Computed values

PBEsol run on monoclinic Cu2InGaO4 in C2/m, no. 12, -1% axial strain in the [001] direction finished: strain energy Es = 0.702 meV atom⁻¹, longitudinal stress in uniaxial tension (+) or compression (−) = -1.724 GPa
PBEsol run on orthorhombic Pt4Ni2Ge3 in Amm2, no. 38, +0.5% axial strain in the [001] direction (remark: doubtful) finished: density of states N(E) averaged over approximately EF ± 0.2 eV = 0.274 states/eV per atom
PBEsol run on tetragonal Ga2PAs in P-4m2, no. 115, lattice parameters set to In2PAs values finished: bulk modulus = 21 GPa
HSE06 run on hexagonal GaN, lattice parameters set to AlN values finished: calculated energy gap = 3.88 eV; vs observed: unstrained GaN (wurtzite, P63mc): band gap 3.5 eV
LDA run on orthorhombic Si4CGe3 in Amm2, no. 38, ε = +1% along [010], all other strain components zero finished: density of states N(E) averaged over approximately EF ± 0.2 eV = 0.108 states/eV per atom
PBE run on tetragonal Cs2BrI in P4/mmm, no. 123 finished: atomic volume = 46.6 Å3/atom
PBEsol run on trigonal In6P3As2Sb in P3m1, no. 156, under biaxial strain of -1.5% in the (0001) plane, other dimensions fixed finished: average nearest-neighbor distance = 2.565 Å, minimum first-shell coordination distance d_min of P = 2.516 Å, maximum first-shell bond length around phosphorus = 2.562 Å
PBEsol run on Al2PSb in R3m, -0.8% biaxial strain in the (11-20) plane finished: lowest optical phonon frequency at Γ (imaginary shown as negative) = 66.46 cm⁻¹
PBEsol run on Ni3Al4 in C2/m, +2.4% biaxial strain in the (100) plane finished: density of states N(E) averaged over approximately EF ± 0.2 eV = 0.498 states/eV per atom, strain energy Es = 4.946 meV atom⁻¹, average in-plane normal stress (+ tensile, − compressive) = 2.339 GPa
r2SCAN run on orthorhombic AlBN2 in Pmma, no. 51 finished: calculated energy gap = 2.84 eV
PBE run on orthorhombic Ag8SbAs3 in Amm2, no. 38 finished: E_form = 0.11 eV/atom
RPBE run on orthorhombic TiGeO4 in Pmn2_1, no. 31 finished: me* = 0.58 m_e
GLLB-SC run on SnHfS4 in P3m1 finished: me* = 0.58 m_e
PET-MAD-S 1.6+D3(BJ) (machine-learned potential) run on WSSe in P-3m1, +1.2% uniaxial strain along [1-100] (remark: without LO-TO splitting) finished: top zone-centre optical mode = 416 cm⁻¹; vs observed: WSSe (Janus 2H-type monolayer, P3m1): highest zone-centre phonon 420 cm⁻¹ (monolayer, 298 K, Raman)
PET-MAD-S 1.6 (machine-learned potential) run on monoclinic WMoGeSi3 in Cm, no. 8, biaxially strained by +3% in the (001) plane finished: strain energy Es = 31.62 meV atom⁻¹, average in-plane normal stress (+ tensile, − compressive) = 11.79 GPa
RPBE run on tetragonal BaSrHf2O6 in P4/mmm, no. 123, ε = +2% along [110], all other strain components zero (remark: doubtful) finished: harmonic mean of the directional hole effective masses = 1.326 m_e